We ran DFT-HSE06 on MoNi2Al (P4/mmm) (shear strain of +1.5% between the [110] and [001] directions) and found that its wavenumber of the lowest-lying optical phonon at the Brillouin zone centre (negative if imaginary) is 155.6 1/cm.

We ran DFT-HSE06 on SnPbGe2 (Pmc2_1) ((001) in-plane biaxial strain of -1.6%) and found that its strain energy per atom is 5.351 meV atom⁻¹ and its mean in-plane normal stress in the tension-positive convention is -1.878 GPa.

When ZrSi2 (P6/mmm) is calculated with WC, the V/N is 16.5 Å^3/atom. Measurements on ZrSi2 (Cmcm) find a volume of 16.71 Å³/atom (diffraction).

We ran revM11 on SrCaSSe (R3m) and found that its calculated Eg is 7.97 eV.

When KNa2Au3SbP (R3m) ((0001) in-plane biaxial strain of -1.6%) is calculated with r2SCAN+rVV10 (remark: doubtful: the gap is so narrow that the bands may be crossed or inverted), the calculated direct band gap is 0.289 eV.

We ran MS-B86bl on MgHf4InN2 (P-6m2) (using the MgTi4InN2 cell parameters) and found that its DOS within ~0.2 eV of EF is 0.369 states/eV per atom.

When Te3SeO8 (C2) (pressurized to 4 GPa) is calculated with DFT-r2SCAN, the wavenumber of the lowest-lying optical phonon at the Brillouin zone centre (negative if imaginary) is 61.86 1/cm.

When SnSi7 (Amm2) is calculated with WC (remark: doubtful: the gap is so narrow that the bands may be crossed or inverted), the calculated direct band gap is 0.258 eV.